Calculated properties

## NbCoPb in Imm2, Fe replacing Co, under +3% of biaxial strain in the (110) plane, 25% Fe
LDA (VWN) results
net spin moment of the cell: 0.938 μB
largest spin moment on one atom: 0.979 μB

## Ga3Al3AsSb5 in P1, Te replacing Sb (site 3 of 5), 1 in 10
PBE results
remark: doubtful: it includes the strain energy of another functional's geometry
substitution energy: -0.2 eV

## dizirconium silicide in I4/mcm
PBEsol results
formation energy: -0.9 eV/atom
experiment: formation enthalpy -210 kJ/mol, or -0.724 eV/atom (298 K)

## (110)-oriented Mg2CdO3 surface in I4/mmm, 8.9 Å film
PBE0@PBE results
calculated smallest direct gap: 4.407 eV

## Ti2SiGe, (010) film, about 7 Å thick (on the ordered crystal's own axes), with Pb for the outermost Ge
LDA results
work function: 4.4 eV

## HfZrS4 in I-4m2, (100) surface, 7.6 Å film
PBE results
surface energy: 0.3 J/m2

## SnGe2Si3N8 in C2, In substituting for Si (site 2 of 2), 1 in 6
PBE results
remark: doubtful: the cell isn't fully relaxed
net spin moment of the cell: 0.998 μB
largest spin moment on one atom: 0.185 μB

## (010)-oriented PZT 50/50 surface in Amm2, 16.0 Å film
PBEsol results
calculated smallest direct gap: 2.394 eV

## (100)-oriented D023 zirconium trialuminide surface, 10.0 Å film
PBE results
density of states within about 0.2 eV of the Fermi level: 0.448 states/eV per atom

## (110)-oriented fcc titanium surface, 18.6 Å film
r2SCAN results
remark: doubtful: it includes the strain energy of another functional's geometry
surface energy: 2.0 J/m2
experiment: Ti (P63/mmc): mean surface energy 1.7 J/m²

## chalcopyrite copper indium diselenide
SevenNet-0 (machine-learned potential) results
formation energy: -0.4 eV/atom
experiment: formation enthalpy -200 kJ/mol

## ZrTiTe4 in P2/m, sheet, 2 layers
PBE+D3(BJ) results
cleavage energy: 0.6 J/m2

## (010)-oriented hafnium titanate surface in P21/m, 3.8 Å film
HSE06 results
ionization energy: 8.7 eV

## lanthanum titanium trioxide in I4/mcm
HSE06 results
calculated band gap: 0.0 eV
experiment: LaTiO3 (Pnma): band gap 0.2 eV (300 K, optical conductivity)

## SnGeSiN4 in P21/m, B replacing Ge, 25% B
r2SCAN results
lattice constant a: 7.985 Å
lattice constant b: 3.076 Å
lattice constant c: 8.093 Å
mean distance from the doped site to its 4 nearest neighbours: 1.613 Å
change in volume per atom: -3.828 %

## Hf6SnSiO16 in C2/m
RPBE results
remark: doubtful: it includes the strain energy of another functional's geometry
formation energy: -2.9 eV/atom